Computed values

Task: estimate the r2SCAN meta-GGA result for ordered Ba0.5Sr0.5Zn2 in Imm2.
Answer: volume 24.7 Å³/atom

Q: What does rVV10 give for TiMo2Se6 in P3m1 (-1% (0001) biaxial strain)?
A: The volume is 21.4 Å³/atom.

Task: estimate the vdW-DF-cx result for ordered In0.25Ga0.5Al0.25As in I-4.
Answer: volume 24.9 Å³/atom

Q: What does r2SCAN meta-GGA give for Y6CN2O3 in C2/m?
A: The volume is 14.5 Å³/atom.

Q: What does mBEEF give for GeSi3 in P3m1?
A: The volume is 20.4 Å³/atom.

Q: What does WC give for ordered Ge0.5Si0.5C in P-4m2 (pressurized to 2 GPa)?
A: The volume is 11.0 Å³/atom.

Q: What does HSE06 hybrid DFT give for MoZn4 in Im-3m (remark: doubtful)?
A: The volume is 22.5 Å³/atom.

Q: What does rigid-ion Morse (force field) give for BaSr2NiO4 in C2/c (pressurized to 5 GPa)?
A: The volume is 16.0 Å³/atom.

Q: What does DFT (PBEsol) give for BeZn3TeS3 in R3m?
A: The volume is 19.8 Å³/atom.

Q: What does DFT (PBEsol) give for Rb2YScS4 in P-3m1?
A: The volume is 24.9 Å³/atom.

Task: estimate the r2SCAN meta-GGA result for ordered Sc0.5Al0.5N in Pmmn.
Answer: volume 9.9 Å³/atom

Task: estimate the HSEsol result for ordered Hf0.5Zr0.25Ti0.25O2 in Cmm2 (-2.4% (001) biaxial strain).
Answer: volume 11.4 Å³/atom

Q: What does r2SCAN+rVV10 give for BaLa2SnO6 in R3?
A: The volume is 16.7 Å³/atom.

As measured, GeO2 (P3121) has a volume of 13.54 Å³/atom (298 K, diffraction).
Task: estimate the DFT-LDA result for α-quartz GeO2 in P3121.
Answer: volume 12.8 Å³/atom

Q: What does PET-OMAD-S (machine-learned potential) give for CsRb5Au2Br4 in C2/m?
A: The volume is 41.3 Å³/atom.

Task: estimate the PET-MAD-S 1.6 (machine-learned potential) result for PdCl4 in I41md.
Answer: volume 22.7 Å³/atom